zinc-blende SnGe, +0.8% equibiaxial strain in (001) by r2SCAN+D3(BJ) => density of states within about 0.2 eV of the Fermi level 0.012 states/eV per atom, energy relative to the unstrained cell 1.038 meV/atom, mean in-plane stress, positive in tension 0.753 GPa
rutile-type IrO2 by LDA => volume 10.4 Å³ per atom [measured: volume 10.68 Å³/atom (diffraction)]
Bi2O2Se (I4/mmm), +1.5% biaxial strain in the (001) plane by r2SCAN => mean electron effective mass 0.18 electron masses [measured: unstrained Bi2O2Se (tetragonal anti-ThCr2Si2 type, I4/mmm): electron mass 0.17 m_e (single crystal, in the basal plane, Shubnikov-de Haas)]
fluorite-type SiO2 (Fm-3m) by revPBE => calculated smallest direct gap 1.931 eV [measured: SiO2 (P42/mnm): optical gap 8.75 eV (single crystal, 290 K, optical absorption threshold)]
HfSiC2 (P3m1), -0.8% uniaxial strain along [1-100] by PBEsol => bulk modulus 173 GPa
Ge2SiC (P-4m2), -2% strain applied along the [001] axis by PBEsol => elastic constant C33 202.7 GPa, elastic constant C44 96.29 GPa, energy relative to the unstrained cell 3.320 meV/atom, uniaxial stress, positive in tension -3.244 GPa, Poisson's ratio (Hill average) 0.233, longitudinal speed of sound in a polycrystal 6.726 km/s
L12 Ni3Si, -1.6% strain applied along the [110] axis by LDA => calculated band gap 0.00 eV [measured: unstrained Ni3Si (Pm-3m): band gap 0 eV (metallic, no gap)]
NaCl-type BaSe by PBEsol (remark: without LO-TO splitting) => highest zone-center phonon frequency 108 cm⁻¹ [measured: highest zone-centre phonon 100 cm⁻¹ (infrared reflection TO mode)]
zinc-blende ZnSe by PBEsol => volume 22.4 Å³ per atom [measured: volume 22.55 Å³/atom (diffraction)]
AlB2-type YB2 (P6/mmm), -3.6% equibiaxial strain in (0001) by LDA (VWN) => calculated band gap 0.00 eV [measured: unstrained YB2 (P6/mmm): band gap 0 eV (metallic, no gap)]
CsICl2 (R-3m) by PBEsol (remark: without LO-TO splitting) => highest zone-center phonon frequency 264 cm⁻¹
zinc-blende AlP (F-43m) by GW (G₀W₀@PBEsol) => calculated band gap 2.21 eV [measured: band gap 2.42 eV (298 K)]